DFT results

At the optB88-vdW level, 3R delafossite CuYO2 (+2% uniaxial strain along [11-20]) shows a volume of 16 Å³ per atom.

At the DFT (r2SCAN) level, Zn2Sr (space group No. 191) shows a volume of 25 Å³ per atom. When Zn2Sr (Imma) is measured, the volume is 24.28 Å³/atom (diffraction).

According to PET-MAD-S 1.6 (machine-learned potential), AlSr2SbO6 (space group No. 87) has a volume of 12 Å³ per atom.

According to DFT (PBEsol), BiVO5 (space group No. 15) (+1.5% biaxial strain in the (001) plane) has a volume of 16 Å³ per atom.

According to DFT (PBEsol), zinc-blende MgTe has a volume of 33 Å³ per atom. In the lab, MgTe (P63mc) shows a volume of 32.42 Å³/atom (diffraction).

According to DFT (r2SCAN), Sn2Ge3S2Se3 (space group No. 160) has a volume of 25 Å³ per atom.

According to rev-vdW-DF2, Pd2Ni2GeSi (space group P4mm) has a volume of 13 Å³ per atom.

At the r2SCAN+SOC level, SnPdCa2 (space group No. 123) shows a volume of 25 Å³ per atom.